Q: What does a learned potential, on a structure that the potential relaxed and DFT didn't give for Zr6ON2 (P-31m, trigonal)?
A: The equilibrium volume V_0 from ML force field relaxation only (no DFT relaxation) is 15.95 Å³ per atom, the MLFF formation energy E_form of the MLFF-optimised structure without DFT re-optimisation is -1.522 eV per atom and the MLIP energy above competing phases (MLIP-relaxed structure, no DFT relaxation) is 43 meV atom⁻¹.

Task: estimate the a learned potential, on a structure that the potential relaxed and DFT didn't result for Ir16ZnY7O48 (P-31m, trigonal).
Answer: equilibrium volume V_0 from ML force field relaxation only (no DFT relaxation) 12.13 Å³ per atom, MLFF formation energy E_form of the MLFF-optimised structure without DFT re-optimisation -1.520 eV per atom and MLIP energy above competing phases (MLIP-relaxed structure, no DFT relaxation) 118 meV atom⁻¹

Task: estimate the a learned potential, on a structure that the potential relaxed and DFT didn't result for Ba2Nd2In2H (I-4).
Answer: equilibrium volume V_0 from ML force field relaxation only (no DFT relaxation) 31.76 Å³ per atom, MLFF formation energy E_form of the MLFF-optimised structure without DFT re-optimisation -0.427 eV per atom and MLIP energy above competing phases (MLIP-relaxed structure, no DFT relaxation) 73 meV atom⁻¹

Q: What does a learned potential, on a structure that the potential relaxed and DFT didn't give for B5CN4 (Pmma, orthorhombic)?
A: The equilibrium volume V_0 from ML force field relaxation only (no DFT relaxation) is 6.00 Å³ per atom, the MLFF formation energy E_form of the MLFF-optimised structure without DFT re-optimisation is -1.000 eV per atom and the MLIP energy above competing phases (MLIP-relaxed structure, no DFT relaxation) is 82 meV atom⁻¹.

Task: estimate the a learned potential, on a structure that the potential relaxed and DFT didn't result for ordered Hf0.4Zr0.2Ti0.4N (R-3m, rhombohedral).
Answer: equilibrium volume V_0 from ML force field relaxation only (no DFT relaxation) 10.80 Å³ per atom, MLFF formation energy E_form of the MLFF-optimised structure without DFT re-optimisation -1.825 eV per atom and MLIP energy above competing phases (MLIP-relaxed structure, no DFT relaxation) 49 meV atom⁻¹

Task: estimate the a learned potential, on a structure that the potential relaxed and DFT didn't result for NdScAl (P4mm).
Answer: equilibrium volume V_0 from ML force field relaxation only (no DFT relaxation) 23.93 Å³ per atom, MLFF formation energy E_form of the MLFF-optimised structure without DFT re-optimisation -0.277 eV per atom and MLIP energy above competing phases (MLIP-relaxed structure, no DFT relaxation) 58 meV atom⁻¹

Q: What does a learned potential, on a structure that the potential relaxed and DFT didn't give for Ir4Sr5As4Br2F4 (I4/mmm, tetragonal)?
A: The equilibrium volume V_0 from ML force field relaxation only (no DFT relaxation) is 19.36 Å³ per atom, the MLFF formation energy E_form of the MLFF-optimised structure without DFT re-optimisation is -2.089 eV per atom and the MLIP energy above competing phases (MLIP-relaxed structure, no DFT relaxation) is 18 meV atom⁻¹.

Task: estimate the a learned potential, on a structure that the potential relaxed and DFT didn't result for SnNiEr (P6_3mc, hexagonal).
Answer: equilibrium volume V_0 from ML force field relaxation only (no DFT relaxation) 19.88 Å³ per atom, MLFF formation energy E_form of the MLFF-optimised structure without DFT re-optimisation -0.723 eV per atom and MLIP energy above competing phases (MLIP-relaxed structure, no DFT relaxation) 43 meV atom⁻¹
Experiment gives SnNiEr (Pnma) a volume of 19.88 Å³/atom (diffraction).